DFT results

Task: estimate the HSE result for SiC in P3m1.
Answer: a-axis lattice constant 3.071 angstrom, lattice constant c 12.56 angstrom, density ρ 3.244 g/cm^3, mean nearest-neighbor separation 1.881 angstrom, minimum first-shell coordination distance d_min of C 1.880 angstrom and longest C bond length in the first coordination shell 1.889 angstrom
Experimentally, SiC (alpha, P63mc) has a density of 3.15 g/cm³ (single crystal).

Task: estimate the r²SCAN result for TaCu6Al5 in Cmmm, No. 65 (+2.4% biaxial strain in the (001) plane).
Answer: a-axis lattice constant 4.170 angstrom, cell length b 12.82 angstrom, lattice constant c 6.039 angstrom, density ρ 7.172 g/cm^3, mean nearest-neighbor separation 2.522 angstrom and minimum first-shell coordination distance d_min of Ta 2.676 angstrom

Task: estimate the r2SCAN+rVV10 result for Ta2Sn3S6Se4 in P3m1, No. 156.
Answer: a-axis lattice constant 3.608 angstrom, lattice constant c 30.33 angstrom, density ρ 5.954 g/cm^3, mean nearest-neighbor separation 2.567 angstrom, minimum first-shell coordination distance d_min of Sn 2.557 angstrom and longest Sn bond length in the first coordination shell 2.655 angstrom

Q: What does HSE06+D3 give for C7H8N4S in P21 (at 1 GPa)?
A: The a-axis lattice constant is 4.196 angstrom, the cell length b is 5.337 angstrom, the lattice constant c is 16.94 angstrom, the density ρ is 1.579 g/cm^3, the mean nearest-neighbor separation is 1.187 angstrom and the minimum first-shell coordination distance d_min of N is 1.025 angstrom.

Task: estimate the r2SCAN+rVV10 result for 1T-silicon ditelluride.
Answer: a-axis lattice constant 3.784 angstrom, lattice constant c 6.766 angstrom, density ρ 5.606 g/cm^3, mean nearest-neighbor separation 2.714 angstrom and minimum nearest-neighbour distance for Si 2.714 angstrom
As measured, SiTe2 (phase not stated) has a density of 4.39 g/cm³.

Task: estimate the r²SCAN result for CoNiAs in P-62m, No. 189.
Answer: a-axis lattice constant 6.031 angstrom, lattice constant c 3.391 angstrom, density ρ 8.982 g/cm^3, mean nearest-neighbor separation 2.301 angstrom and minimum nearest-neighbour distance for Ni 2.261 angstrom

Q: What does GGA-PBEsol give for Cr2Pt9Cu in P4/mmm, No. 123?
A: The a-axis lattice constant is 3.852 angstrom, the lattice constant c is 11.55 angstrom, the density ρ is 18.64 g/cm^3 and the mean nearest-neighbor separation is 2.707 angstrom.

Task: estimate the r²SCAN result for Nb4Sn3 in I4/mmm, No. 139.
Answer: a-axis lattice constant 3.604 angstrom, lattice constant c 21.14 angstrom, density ρ 8.803 g/cm^3 and mean nearest-neighbor separation 2.928 angstrom

Q: What does r2SCAN+D3(BJ) give for C10H8N2 in P21/c?
A: The a-axis lattice constant is 3.866 angstrom, the cell length b is 9.193 angstrom, the lattice constant c is 11.43 angstrom, the density ρ is 1.278 g/cm^3, the mean nearest-neighbor separation is 1.163 angstrom and the β (conventional cell) is 91.54 deg.
Experiment gives C10H8N2 (P21/c) a = 3.975, b = 9.263, c = 11.591 Å (100 K, diffraction, on the paper's own axes).

Task: estimate the r²SCAN result for Sc3In3Sb2Te4 in P-1.
Answer: a-axis lattice constant 7.393 angstrom, cell length b 7.481 angstrom, lattice constant c 7.642 angstrom, density ρ 5.816 g/cm^3 and mean nearest-neighbor separation 2.956 angstrom

Q: What does r²SCAN give for Ti4VGa3 in I4/mmm?
A: The a-axis lattice constant is 4.382 angstrom, the lattice constant c is 12.78 angstrom, the density ρ is 6.115 g/cm^3 and the mean nearest-neighbor separation is 2.679 angstrom.

Task: estimate the GGA-PBEsol result for lithium orthoniobate in C2/m, No. 12.
Answer: a-axis lattice constant 9.773 angstrom, cell length b 3.033 angstrom, lattice constant c 5.087 angstrom, density ρ 4.008 g/cm^3, mean nearest-neighbor separation 1.985 angstrom and β (conventional cell) 102.3 deg

Task: estimate the r²SCAN result for InAl3PSb3 in R3m, No. 160.
Answer: a-axis lattice constant 4.325 angstrom, lattice constant c 42.24 angstrom, density ρ 4.309 g/cm^3 and mean nearest-neighbor separation 2.580 angstrom

Task: estimate the GGA-PBEsol result for Sc3Hf3MnTeSe in P-6 (spins ferromagnetic).
Answer: a-axis lattice constant 7.567 angstrom, lattice constant c 3.561 angstrom, density ρ 8.763 g/cm^3 and mean nearest-neighbor separation 2.723 angstrom

Q: What does r²SCAN give for HfTiAg10 in I4/mmm, No. 139 (-0.5% uniaxial strain along [001])?
A: The a-axis lattice constant is 4.149 angstrom, the lattice constant c is 24.45 angstrom, the density ρ is 10.30 g/cm^3, the mean nearest-neighbor separation is 2.896 angstrom, the minimum first-shell coordination distance d_min of Ag is 2.881 angstrom and the longest Ag bond length in the first coordination shell is 2.942 angstrom.

Q: What does r²SCAN give for Mn3Fe2Pt in P3m1, No. 156 (remark: not the ground state)?
A: The a-axis lattice constant is 2.735 angstrom, the lattice constant c is 13.18 angstrom, the density ρ is 9.174 g/cm^3 and the mean nearest-neighbor separation is 2.671 angstrom.

Task: estimate the r²SCAN result for BaAgNiAl5 in C2/m, No. 12 (-0.75% uniaxial strain along [010]).
Answer: a-axis lattice constant 8.381 angstrom, cell length b 10.14 angstrom, lattice constant c 8.354 angstrom, density ρ 4.707 g/cm^3, mean nearest-neighbor separation 2.557 angstrom and minimum first-shell coordination distance d_min of Ni 2.300 angstrom

Q: What does r²SCAN give for TiNi2Zn in P4/mmm, No. 123?
A: The a-axis lattice constant is 2.996 angstrom, the lattice constant c is 5.567 angstrom, the density ρ is 7.662 g/cm^3 and the mean nearest-neighbor separation is 2.535 angstrom.

Task: estimate the HSE result for RhSnTe in P21/c, No. 14 (at 1.5 GPa).
Answer: a-axis lattice constant 6.649 angstrom, cell length b 6.580 angstrom, lattice constant c 6.740 angstrom, density ρ 8.867 g/cm^3, mean nearest-neighbor separation 2.607 angstrom and minimum first-shell coordination distance d_min of Rh 2.587 angstrom

Task: estimate the r2SCAN+D3(BJ) result for α-diindium tritelluride.
Answer: a-axis lattice constant 18.64 angstrom, density ρ 5.655 g/cm^3, mean nearest-neighbor separation 2.826 angstrom and minimum nearest-neighbour distance for In 2.737 angstrom
In experiments on it, a = 18.5 Å (α, ordered zincblende superstructure). In experiments on In2Te3 (cubic, F-43m), the density is 5.75 g/cm³ (298 K).

Task: estimate the r²SCAN result for TiNi2Si6 in P-3m1, No. 164 (-3% biaxial strain in the (0001) plane).
Answer: a-axis lattice constant 3.585 angstrom, lattice constant c 10.89 angstrom, density ρ 4.574 g/cm^3, mean nearest-neighbor separation 2.322 angstrom, minimum first-shell coordination distance d_min of Ti 2.565 angstrom and longest Ti bond length in the first coordination shell 2.756 angstrom

Q: What does r²SCAN give for Mo2Ni in I4/mcm, No. 140?
A: The a-axis lattice constant is 5.922 angstrom, the lattice constant c is 4.782 angstrom, the density ρ is 9.927 g/cm^3, the mean nearest-neighbor separation is 2.483 angstrom, the minimum first-shell coordination distance d_min of Mo is 2.529 angstrom and the longest Mo bond length in the first coordination shell is 2.549 angstrom.

Task: estimate the GGA-PBEsol result for Cu3Au-type PtNi3 (+1% biaxial strain in the (111) plane).
Answer: a-axis lattice constant 3.615 angstrom, density ρ 13.04 g/cm^3, mean nearest-neighbor separation 2.542 angstrom, minimum first-shell coordination distance d_min of Pt 2.542 angstrom, longest Pt bond length in the first coordination shell 2.570 angstrom and (111) out-of-plane strain -0.662 %
In experiments on unstrained PtNi3 (L1_2, Pm-3m), a = 3.65 Å.

Task: estimate the r²SCAN result for KAsHf2O6 in Amm2, No. 38 (at 6 GPa).
Answer: a-axis lattice constant 8.057 angstrom, cell length b 5.635 angstrom, lattice constant c 5.839 angstrom, density ρ 7.103 g/cm^3, mean nearest-neighbor separation 2.028 angstrom and minimum first-shell coordination distance d_min of O 1.767 angstrom

Task: estimate the r2SCAN+rVV10 result for hexagonal boron nitride.
Answer: a-axis lattice constant 2.501 angstrom, lattice constant c 6.531 angstrom, density ρ 2.329 g/cm^3, mean nearest-neighbor separation 1.444 angstrom, minimum first-shell coordination distance d_min of N 1.444 angstrom and longest N bond length in the first coordination shell 1.444 angstrom
Experiment gives it a = 2.504, c = 6.661 Å (hexagonal (h-BN)) and a density of 2.25 g/cm³ (hexagonal, theoretical).

Task: estimate the GGA-PBEsol result for TaCo2In in P4/mmm.
Answer: a-axis lattice constant 3.084 angstrom, lattice constant c 6.021 angstrom, density ρ 12.00 g/cm^3 and mean nearest-neighbor separation 2.606 angstrom

Q: What does HSE06+D3 give for HfSn2SSe5 in P3m1, No. 156 (+0.75% uniaxial strain along [1-100])?
A: The a-axis lattice constant is 3.785 angstrom, the lattice constant c is 18.91 angstrom, the density ρ is 5.992 g/cm^3, the mean nearest-neighbor separation is 2.656 angstrom, the minimum first-shell coordination distance d_min of Se is 2.679 angstrom and the longest Se bond length in the first coordination shell is 2.696 angstrom.

Task: estimate the HSE06+D3 result for TeAsI in P21/m.
Answer: a-axis lattice constant 7.019 angstrom, cell length b 4.031 angstrom, lattice constant c 7.050 angstrom, density ρ 5.488 g/cm^3, mean nearest-neighbor separation 2.800 angstrom and β (conventional cell) 92.01 deg

Task: estimate the r²SCAN result for CaLaPd2As2 in P-3m1, No. 164 (-2.25% biaxial strain in the (0001) plane).
Answer: a-axis lattice constant 4.216 angstrom, lattice constant c 8.303 angstrom, density ρ 7.038 g/cm^3, mean nearest-neighbor separation 2.680 angstrom, minimum first-shell coordination distance d_min of Ca 3.149 angstrom and longest Ca bond length in the first coordination shell 3.208 angstrom

Q: What does HSE give for wurtzite gallium(III) arsenide (+3% biaxial strain in the (11-20) plane)?
A: The a-axis lattice constant is 4.079 angstrom, the lattice constant c is 6.791 angstrom, the density ρ is 5.018 g/cm^3, the mean nearest-neighbor separation is 2.476 angstrom, the minimum first-shell coordination distance d_min of Ga is 2.476 angstrom and the longest Ga bond length in the first coordination shell is 2.528 angstrom.
In experiments on unstrained GaAs (P63mc), a = 3.989, c = 6.564 Å (powder). In experiments on unstrained GaAs (zincblende, F-43m), the density is 5.32 g/cm³ (300 K).

Q: What does r²SCAN give for HfRuRhIn in F-43m, No. 216?
A: The a-axis lattice constant is 6.415 angstrom, the density ρ is 12.51 g/cm^3 and the mean nearest-neighbor separation is 2.778 angstrom.

Task: estimate the r2SCAN+D3(BJ) result for C8H32N4O16P4 in I-4 (at 2 GPa).
Answer: a-axis lattice constant 10.15 angstrom, lattice constant c 9.865 angstrom, density ρ 1.842 g/cm^3, mean nearest-neighbor separation 1.168 angstrom, minimum first-shell coordination distance d_min of N 1.032 angstrom and longest N bond length in the first coordination shell 1.041 angstrom
Experimentally, C8H32N4O16P4 (I-4) at ambient pressure has a = 10.746, c = 10.071 Å (diffraction structure refinement).